Calculated properties

Q: What does DD-RSH-CAM give for a neutral cesium self-interstitial (Cs_{i}) in Cs3GeF7 (space group P4/mbm) (44-atom host supercell) (remark: doubtful)?
A: The theoretical max. energy gap near E_F is 5.511 eV.

Q: What does DFT-HSE06 give for a sulfur atom occupying an oxygen lattice site (S_{O}) (site 5 of 5) in orthorhombic lead zirconium oxide (site fraction 1/24)?
A: The theoretical max. energy gap near E_F is 3.397 eV and the theoretical energy gap between occupied and unoccupied states is 3.397 eV.

Q: What does N12 give for YCu2BiO2Se2 (space group P4mm)?
A: The theoretical max. energy gap near E_F is 0.664 eV and the theoretical energy gap between occupied and unoccupied states is 0.664 eV.

Task: estimate the SCAN result for a phosphorus atom occupying a silicon lattice site (P_{Si}) in a sheet of carborundum (6.25% P-doped).
Answer: theoretical max. energy gap near E_F 1.935 eV and theoretical energy gap between occupied and unoccupied states 0.589 eV

Task: estimate the DD-RSH-CAM result for a ruthenium atom occupying a zinc lattice site (Ru_{Zn}) in chalcopyrite zinc silicon diphosphide (10% Ru-doped) (remark: doubtful).
Answer: theoretical max. energy gap near E_F 1.056 eV
Experiment gives ZnSiP2 (chalcopyrite, I-42d) a band gap of 2.1 eV (earlier experiments on single crystals).

Task: estimate the DFT-HSE06 result for Sn8Pb2Se5Te5 (space group P1).
Answer: theoretical max. energy gap near E_F 0.310 eV and theoretical energy gap between occupied and unoccupied states 0.310 eV

Q: What does evGW@r2SCAN give for a neutral gallium-on-indium antisite (Ga_{In}) in indium gallium arsenide InGaAs2 (space group P-4m2) (32-atom host supercell)?
A: The theoretical max. energy gap near E_F is 0.648 eV and the theoretical energy gap between occupied and unoccupied states is 0.648 eV.
In experiments on Ga0.5In0.5As (alloy), the band gap is 0.8 eV (polycrystal, 100 K, direct, n = 5e16 to 2.5e18 cm-3, photoconductivity).

Q: What does B3LYP give for tetragonal tungstic oxide (space group P4/ncc)?
A: The theoretical max. energy gap near E_F is 2.604 eV and the theoretical energy gap between occupied and unoccupied states is 2.604 eV.
As measured, WO3 (P21/c) has a band gap of 2.7 eV.

Task: estimate the DFT-r2SCAN result for a gold atom occupying a beryllium lattice site (Au_{Be}) (site 1 of 2) in magnesium beryllium telluride MgBe2Te3 (space group Cc) (site fraction 1/12).
Answer: theoretical max. energy gap near E_F 2.030 eV and theoretical energy gap between occupied and unoccupied states 0.000 eV

Q: What does HSE06+D3(BJ) give for Sb substituting for Se in HfSn2Se6 (space group R-3) (1 in 24)?
A: The theoretical max. energy gap near E_F is 0.292 eV and the theoretical energy gap between occupied and unoccupied states is 0.000 eV.

Q: What does DD-RSH-CAM give for breyite (monocalcium silicate) (space group P-1)?
A: The theoretical max. energy gap near E_F is 9.066 eV and the theoretical energy gap between occupied and unoccupied states is 9.066 eV.

Q: What does DFT-r2SCAN give for a neutral vacancy on the indium sublattice (V_{In}) (next to 4 As) in GaIn5P4As2 (space group P-4m2) (24-atom host supercell)?
A: The theoretical max. energy gap near E_F is 0.729 eV and the theoretical energy gap between occupied and unoccupied states is 0.000 eV.

Task: estimate the DFT-HSE06 result for a neutral S-on-Cd antisite (site 4 of 5) in Cd5S3Te2 (space group Cm) (30-atom cell).
Answer: theoretical max. energy gap near E_F 1.531 eV and theoretical energy gap between occupied and unoccupied states 1.531 eV
Experimentally, CdS0.6Te0.4 (alloy) has an optical gap of 1.54 eV (film, direct allowed transition, Tauc plot).

Task: estimate the DD-r2SCANH result for an indium atom occupying a gallium lattice site (In_{Ga}) (site 2 of 2) in scandium gallium nitride Sc5Ga3N8 (space group P2/m) (site fraction 1/6).
Answer: theoretical max. energy gap near E_F 2.367 eV and theoretical energy gap between occupied and unoccupied states 2.367 eV

Q: What does ωB97X give for a titanium atom occupying a magnesium lattice site (Ti_{Mg}) in NiAs-type magnesium telluride (space group P63/mmc) (site fraction 1/36) (remark: doubtful)?
A: The theoretical max. energy gap near E_F is 5.394 eV and the theoretical energy gap between occupied and unoccupied states is 5.394 eV.
Experimentally, undoped MgTe (phase not stated) has a band gap of 3.5 eV (approximate).

Q: What does rev-vdW-DF2 give for a bismuth atom occupying a mercury lattice site (Bi_{Hg}) in montroydite (mercury oxide) (site fraction 1/16)?
A: The theoretical max. energy gap near E_F is 0.531 eV and the theoretical energy gap between occupied and unoccupied states is 0.000 eV.
Experimentally, undoped HgO (Pnma) has a band gap of 2.15 eV (300 K).

Q: What does DFT-HSE06 give for the sodium beryllium phosphide NaBeP (space group P-6m2)?
A: The theoretical max. energy gap near E_F is 1.277 eV and the theoretical energy gap between occupied and unoccupied states is 1.277 eV.

Task: estimate the DFT-HSE06 result for Rh substituting for Sn in Cu2HgSnTe4 (space group I-42m) (1 in 4).
Answer: theoretical max. energy gap near E_F 0.241 eV and theoretical energy gap between occupied and unoccupied states 0.000 eV

Task: estimate the DFT-HSE06 result for a neutral vacancy on the manganese sublattice (V_{Mn}) in cesium manganese tribromide (space group P63/mmc) (30-atom host supercell) (remark: not the ground state).
Answer: theoretical max. energy gap near E_F 2.608 eV, theoretical energy gap between occupied and unoccupied states 0.897 eV, total spin magnetic moment of the cell 23 μ_B and largest atomic spin magnetic moment 4.551 μ_B

Q: What does mBJ give for a chlorine atom occupying a sulfur lattice site (Cl_{S}) in Lu2S2Te (space group Immm) (site fraction 1/10)?
A: The theoretical max. energy gap near E_F is 2.415 eV and the theoretical energy gap between occupied and unoccupied states is 0.000 eV.

Q: What does rev-vdW-DF2 give for pyrite-type magnesium dioxide?
A: The theoretical max. energy gap near E_F is 4.000 eV and the theoretical energy gap between occupied and unoccupied states is 4.000 eV.
Measurements on MgO2 (Pa-3) find an optical gap of 4.41 eV (nanostructure, UV-Vis absorption).

Q: What does DFT-HSE06 give for a titanium atom occupying a phosphorus lattice site (Ti_{P}) in Pb3Mg3P2TeO14 (space group P321) (site fraction 1/4)?
A: The theoretical max. energy gap near E_F is 3.373 eV, the theoretical energy gap between occupied and unoccupied states is 1.196 eV, the total spin magnetic moment of the cell is 1 μ_B and the largest atomic spin magnetic moment is 0.222 μ_B.
Measurements on undoped Pb3Mg3P2TeO14 (trigonal, P321) find a band gap of 4.96 eV.

Q: What does TPSS give for the scandium indium aluminum nitride ScInAl2N4 (space group P3m1)?
A: The theoretical max. energy gap near E_F is 1.645 eV and the theoretical energy gap between occupied and unoccupied states is 1.645 eV.

Task: estimate the B1WC result for Mg3CdSn2O8 (space group Imm2).
Answer: theoretical max. energy gap near E_F 3.493 eV and theoretical energy gap between occupied and unoccupied states 3.493 eV